GLLB-SC predicts that SnZnAsP [I212121, no. 24] (uniaxially strained by +3.6% along [100], zero transverse strain) has an electron effective mass of 0.04 m0. vdW-DF-cx gives Hf3Se4Te2 [C2/m, no. 12] (at 1.5 gigapascals) an electronic density of states near the Fermi level (within about 0.2 eV) of 0.117 states/eV per atom. r2SCAN gives the rubidium potassium copper phosphide RbKCuP [P21/m, no. 11] an electron effective mass of 0.41 m0. PBEsol+SOC predicts that TaMo3O8 [R-3] has a calculated band-gap energy of 0.00 eV. MS-B86bl predicts that rock-salt CdSe has an average volume per atom of 23.3 A^3/atom. When CdSe (P63mc) is measured, the volume is 28.05 Å³/atom (diffraction). PBEsol gives CsSn2Br5 [I4/mcm] (-3% uniaxial strain along [110]) a calculated band-gap energy of 2.34 eV. In experiments on unstrained CsSn2Br5 (I4/mcm), the optical gap is 3.3 eV (powder, diffuse reflectance). PBEsol predicts that intermetallic Cd4La3YPd8 [R-3m, no. 166] has a formation energy from the elements of -0.64 eV/atom. evGW@r2SCAN predicts that Ruddlesden-Popper Zr3Ba4S10 [I4/mmm, no. 139] has a calculated band-gap energy of 1.54 eV. PET-OMAD-S (machine-learned potential) predicts that ordered AlAs0.8P0.2 [I-4, no. 82] has an average volume per atom of 22.4 A^3/atom. r2SCAN gives KNaCdSnS4 [I-4] (+1.5% shear strain between [100] and [001]) an electron effective mass of 0.32 m0. r2SCAN gives MnNiGe4 [P4/mmm] a crystal density of 7.096 g/cm³, a mean NN distance of 2.535 Å, a length of lattice vector a of 2.897 Å, a c lattice constant of 11.27 Å and an average nearest-neighbor distance at the 5-coordinate Ge site of 2.564 Å. DD-RSH-CAM gives C16H16N2Se4 [P-1] a calculated band-gap energy of 3.21 eV. LDA predicts that the silver lanthanum gallium oxide Ag3LaGa2O6 [C2/m, no. 12] (-2% uniaxial strain parallel to [100]) has a calculated direct band gap of 1.058 eV. r2SCAN gives intermetallic Fe3Pd8 [C2/m, no. 12] an average volume per atom of 14.3 A^3/atom. r2SCAN+rVV10 predicts that Ge3Cl2Br4 [P-3m1, no. 164] ((0001)-plane biaxial strain: +3.6%) has a lattice strain Δd/d0 of the (0001) planes of -3.708 %. SG4 gives C14H4Te12 [P-1, no. 2] a calculated direct band gap of 0.389 eV. PBEsol gives Fe3Co2Pt [P-3m1] an average volume per atom of 11.9 A^3/atom. r2SCAN predicts that intermetallic MnFe3Ni12 [P4/mmm, no. 123] has a calculated band-gap energy of 0.00 eV. PBEsol predicts that FeIrNiGa [F-43m] (remark: doubtful: the cell is unstable against strain in DFT) has a stiffness matrix element C11 of 192.0 GPa, a stiffness matrix element C12 of 233.3 GPa and a stiffness matrix element C44 of 108.3 GPa. evGW0@PBEsol predicts that the tin fluoride SnF4 [C2/c, no. 15] has a calculated band-gap energy of 6.83 eV. r2SCAN predicts that Pd9Ni2Au [P4/mmm] (at 12 GPa) has a net spin moment of 0.37 μB/atom. HSE06 gives ZnCu2GeS4 [Ama2, no. 40] an onset of the high-absorption region (α ≥ 10/μm) of 2.833 eV, a reflectivity R(λ = 589 nm) of 21.23 %, a refractive index at 589 nm of 2.705, an optical extinction coefficient at a wavelength of 589 nm of 0.095, a refractive index at 193 nm of 2.549 and an optical extinction coefficient at a wavelength of 193 nm of 1.309. In the lab, ZnCu2GeS4 (I-4) shows a refractive index of 2.65 (at 886 nm, variable-angle spectroscopic ellipsometry). rev-vdW-DF2 predicts that W3VTe8 [P-6m2] has a net spin moment of 0.07 μB/atom. OFR2 gives intermetallic BaHgZn2 [R3m, no. 160] (with the lattice vectors of BaMgZn2) an electronic density of states near the Fermi level (within about 0.2 eV) of 0.773 states/eV per atom and an average Fermi velocity of 4.552 10⁵ m/s.